Task: estimate the r2SCAN+D3(BJ) result for a nanosheet of GeAsSe [C2/m] (1-layer).
Answer: calculated Eg (direct) 1.075 eV

Task: estimate the sX-LDA result for the (110) surface of LiMgN [F-43m] (3.5 Å film).
Answer: calculated Eg (direct) 1.717 eV
Experiment gives bulk LiMgN (alloy, Fm-3m) a band gap of 3.2 eV (photoacoustic spectroscopy).

Task: estimate the DFT-HSE06 result for ilmenite-type ZnTiO3.
Answer: calculated Eg (direct) 4.886 eV
As measured, it has a band gap of 3.1 eV.

Q: What does HISS give for a MgY2F8(110) slab [C2/m] (11.0 Å thick layer)?
A: The calculated Eg (direct) is 9.246 eV.

Q: What does DFT (LDA) give for the (11-20) surface of AgInTe2 [P3m1] (6.8 Å film)?
A: The calculated Eg (direct) is 0.821 eV.
Experimentally, bulk AgInTe2 (I-42d) has a smallest direct gap of 1.12 eV (300 K, absorption).

Q: What does HISS+SOC give for an InAlO3(100) slab [Pnma] (5.2 Å thick layer)?
A: The calculated Eg (direct) is 3.979 eV.

Q: What does MVS give for a (100)-cut slab of TlHF2 (≈9-Å-thick layer, indices in the ordered crystal's lattice basis)?
A: The calculated Eg (direct) is 3.601 eV.

Q: What does DFT (LDA) give for a sheet of BiAs3S6 [P21/m] (1 layer)?
A: The calculated Eg (direct) is 0.854 eV.

Task: estimate the vdW-DF2 result for an ordered In0.25Al0.75P0.5Sb0.5(11-20) slab [R3m] (8.4 Å thick layer).
Answer: calculated Eg (direct) 1.399 eV

Task: estimate the DFT-r2SCAN result for a Cd3O2Cl2(001) slab [P2_1/c] (14.9 Å thick layer).
Answer: calculated Eg (direct) 2.074 eV

Q: What does BEEF-vdW give for a CaMg2P2O8(10-11) slab [P-3] (3.8 Å thick layer)?
A: The calculated Eg (direct) is 4.183 eV.

Q: What does DFT-HSE06 give for a nanosheet of ordered GeS0.5Se0.5 [P2_1/c] (2-layer)?
A: The calculated Eg (direct) is 1.994 eV.
As measured, bulk GeS0.5Se0.5 (alloy, Pnma) has a smallest direct gap of 1.38 eV (polarised absorption and photoreflectance).

Q: What does HSEsol give for a nanosheet of ordered Sn0.5Ge0.5S0.75Se1.25 [Pm] (3-layer)?
A: The calculated Eg (direct) is 1.018 eV.

Task: estimate the DFT-HSE06 result for an ordered Sc2CS0.5Se0.5(11-20) slab [P-6m2] (3.4 Å thick layer).
Answer: calculated Eg (direct) 2.260 eV

Q: What does DFT-HSE06 give for a double perovskite La2ZnTiO6(010) slab (5.6 Å thick layer)?
A: The calculated Eg (direct) is 4.622 eV.
As measured, bulk La2ZnTiO6 (P21/c) has a band gap of 3.9 eV (powder, diffuse reflectance).

Task: estimate the DFT (LDA) result for a nanosheet of Sc2Se3 [R-3m] (2-layer).
Answer: calculated Eg (direct) 1.796 eV
Experiment gives bulk Sc2Se3 (Fddd) a band gap of 2.13 eV.

Task: estimate the rMS-RPBEl result for Ag2SnSSe2 [Cmc21].
Answer: calculated Eg (direct) 0.218 eV

Task: estimate the SG4 result for SrSn5Te6 [C2/m].
Answer: calculated Eg (direct) 0.353 eV

Task: estimate the HSE06+D3 result for a nanosheet of TiMo2S3Se3 [Cm] (2-layer).
Answer: calculated Eg (direct) 0.845 eV

Task: estimate the HISS result for an ordered Sc0.2In0.8N(010) slab [Cm] (7.0 Å thick layer).
Answer: calculated Eg (direct) 2.189 eV

Task: estimate the DFT-HSE06 result for the (110) surface of BaZrF6 [Cmme] (12.6 Å film).
Answer: calculated Eg (direct) 8.575 eV

Task: estimate the DFT-HSE06 result for a PdSeI2(010) slab [P-1] (12.8 Å thick layer).
Answer: calculated Eg (direct) 0.867 eV

Q: What does DFT-HSE06 give for the (100) surface of KNaMoO2F4 [P4/nmm] (6.0 Å film)?
A: The calculated Eg (direct) is 4.232 eV.

Q: What does DFT-r2SCAN give for a CuPt-ordered InP0.5As0.5(11-20) slab (6.3 Å thick layer)?
A: The calculated Eg (direct) is 1.127 eV.